Calculated properties

compound	space group	system	method	remark	result	measured
ordered EuGa0.5Al1.5	R-3m	ε_biax = -2.25% in the (0001) plane	PBEsol	doubtful	electronic density of states near the Fermi level (within about 0.2 eV) 1.155 states/eV per atom; spin polarisation in the vicinity of the Fermi level 65.13 %	-
CdPbSnTe3	I4mm	-	PET-OMAD-S (machine-learned potential)	-	average volume per atom 30.5 Å3/atom	-
ZrNbN2	P-6m2	-	LDA	-	electronic density of states near the Fermi level (within about 0.2 eV) 0.386 states/eV per atom; mean carrier speed at the Fermi energy 4.224 10⁵ m/s	-
Nb4Te3	R-3m	same cell size and shape as Bi4Te3	r2SCAN	doubtful	electronic density of states near the Fermi level (within about 0.2 eV) 0.617 states/eV per atom	-
Pd3Si3TaTi2	Amm2	[010], [100] shear strain component = +1.5%	MACE-MPA-0 (machine-learned potential)	-	elastic strain energy 1.224 meV atom⁻¹; stress in shear 1.752 GPa	-
Al9CdMnMo	P-6m2	-	PBE+rVV10L	-	electronic density of states near the Fermi level (within about 0.4 eV) 0.490 states/eV per atom; spin polarisation in the vicinity of the Fermi level -12.74 %; highest spin magnetic moment among all atomic sites 1.288 Bohr magnetons	-
CN5Ta6	P2/m	-	PET-MAD-S 1.6 (machine-learned potential)	-	bulk modulus 260 GPa	-
zinc(II) sulfide (ZnS)	P63mc	-	PET-OMat-S (machine-learned potential)	-	average volume per atom 20.2 Å3/atom	volume = 19.78 Å³/atom (16-layer polytype, diffraction)
LaB6	Pm-3m	+1.5% biaxial strain in the (001) plane	PBE	-	electronic density of states near the Fermi level (within about 0.2 eV) 0.132 states/eV per atom	-
ordered Mg0.5Hg0.5F2	Cmmm	ε_biax = +0.8% in the (100) plane	LDA	-	average volume per atom 13.3 Å3/atom	-
cubic lanthanum aluminum oxide	-	ε_biax = -1.2% in the (111) plane	rSCAN	-	calculated minimum direct band gap 4.108 eV	unstrained LaAlO3 (R-3c): band gap = 5.6 eV (single crystal, optical measurement)
Ga5InN6	P31m	ε_biax = +2% in the (10-10) plane	HSE06@PBE	-	calculated minimum direct band gap 2.253 eV	-
LiNi6O6F	I4/mmm	-	PBE+U	-	highest spin magnetic moment among all atomic sites 1.750 Bohr magnetons	-
N3Sc2Y	Immm	same cell size and shape as Sc2InN3	PBE	-	frequency of the lowest Γ-point optical mode (negative values denote imaginary frequencies) 177.9 cm-1	-
Ta2WMoSe8	P3m1	-	vdW-DF-cx	doubtful: it includes the strain energy of another functional's geometry	formation energy per atom -0.70 eV atom⁻¹	-
GdPtHgCd	F-43m	+2.4% uniaxial strain along [111]	SevenNet-l3i5 (machine-learned potential)	-	elastic strain energy 1.025 meV atom⁻¹; σ_uniaxial (tensile > 0) 0.545 GPa	-